DFT results

Calculations on Li4Ag4S3O [Imm2] with GGA-PBE yield a me* of 0.39 mₑ. Calculations on orthorhombic B1 Ni1 [Cmcm, #63] with GGA-PBEsol yield a N(E) within ~0.2 eV of EF of 0.282 states/eV per atom and a mean Fermi velocity ⟨vF⟩ of 4.844 10⁵ m/s. Calculations on tetragonal ordered CsSn0.5Ge0.5Br3 [P4/mmm, #123] with GGA-PBEsol yield a theoretical energy gap of 0.00 eV. Measurements on CsSn0.5Ge0.5Br3 (alloy, Pm-3m) find a band gap of 1.9 eV (diffuse reflectance). With PBEsol+D3, we obtain for Si3GeO8 [P1] (remark: doubtful: it includes the strain energy of another functional's geometry) a mixing energy relative to SiO2 and GeO2 in the P1 structure of 4.610 meV per atom. With LDA, we obtain for a sheet of TiPd2Te4Se2 [P3m1] (2 layers) (remark: doubtful) a work function of 5.59 eV. With rev-vdW-DF2, we obtain for the (010) surface plane of baddeleyite (ZrO2) (thickness t = 10.5 Å) a conduction band minimum below the vacuum level of 2.16 eV. Measurements on ZrO2 (phase not stated) find an electron affinity of 2.07 eV. With GGA-PBE, we obtain for a (111) film of Al3Co (about 11 Å thick, with In for the outermost Al) (remark: doubtful) a N(E) within ~0.2 eV of EF of 0.474 states/eV per atom. Calculations on Pd replacing Cu (site 1 of 3) in trigonal Co1 Cu5 [P-3m1, #164] (5% Pd-doped) with LDA yield a N(E) within ~0.4 eV of EF of 0.580 states/eV per atom, a near-EF spin polarization of -37.77 %, a net magnetic moment of the simulation cell (spin only) of 5.575 μ_B and a maximum site-projected spin moment of 1.357 μ_B. With r²SCAN, we obtain for 1T-LiTiS2 [P-3m1, #164] a N(E) within ~0.4 eV of EF of 0.447 states/eV per atom. Calculations on a lonsdaleite Ge(11-20) slab (H-terminated 4.0 Å slab) with rSCAN yield an ionization potential of 5.65 eV. With GGA-PBE, we obtain for ilmenite CdSnO3 (remark: doubtful: it includes the strain energy of another functional's geometry) a ΔHf of -1.44 eV atom⁻¹. Calculations on a slab cut parallel to the (11-20) plane of B2 N1 P1 (roughly 7 angstroms thick, using the ordered phase's crystallographic axes) with HSE06@PBE yield a conduction band minimum below the vacuum level of 4.43 eV.